DFT results

chalcopyrite MgSiP₂ / HSEsol / mean atomic volume 20.5 Å^3/atom; vs measured: volume = 20.65 Å³/atom (diffraction)
BaMnO₃ (space group #186) / r2SCAN+rVV10 / mean atomic volume 13.3 Å^3/atom; vs measured: BaMnO3 (P63/mmc): volume = 13.54 Å³/atom (diffraction)
C40 VSi₂ / r²SCAN / mean atomic volume 12.5 Å^3/atom; vs measured: volume = 12.82 Å³/atom (diffraction)
EuAuSb (space group P63/mmc) / r2SCAN+rVV10 / mean atomic volume 26.2 Å^3/atom; vs measured: volume = 26.70 Å³/atom (diffraction)
NdB₆ (space group #221) / r2SCAN+D4 / mean atomic volume 10.0 Å^3/atom; vs measured: volume = 10.05 Å³/atom (diffraction)
ZnAl₂O₄ spinel (space group #227) / HSE / mean atomic volume 9.4 Å^3/atom; vs measured: volume = 9.44 Å³/atom (diffraction)
Ag₈SnSe₆ (space group #31) / HSEsol (remark: it relaxed far from the starting structure) / mean atomic volume 22.4 Å^3/atom; vs measured: volume = 22.80 Å³/atom (diffraction)
La₂O₂(SO₄) (space group #15) / LAK / mean atomic volume 14.0 Å^3/atom
L21 Pd₂TiIn / r²SCAN / mean atomic volume 16.5 Å^3/atom
Zr5Ge3 (space group P63/mcm) / GGA-PBEsol / mean atomic volume 19.3 Å^3/atom
HfAu₂ (space group #139) / revPBE+D3 / mean atomic volume 17.9 Å^3/atom
Ba2YGaTe5 (space group Cmc21) / r²SCAN / mean atomic volume 36.4 Å^3/atom; vs measured: volume = 34.73 Å³/atom (153 K, diffraction)
Cs₂CdGe₃Se₈ (space group #19) / r²SCAN / mean atomic volume 33.1 Å^3/atom; vs measured: volume = 31.10 Å³/atom (293 K, diffraction)
vacancy-ordered double perovskite Rb2TeBr6 (space group Fm-3m) / r2SCANh / mean atomic volume 35.6 Å^3/atom
InTe (space group Fm-3m) / rVV10 / mean atomic volume 32.0 Å^3/atom; vs measured: volume = 29.22 Å³/atom (diffraction)
anti-ReO3 Cu₃N / DFT-LDA / mean atomic volume 12.9 Å^3/atom; vs measured: volume = 13.87 Å³/atom (diffraction)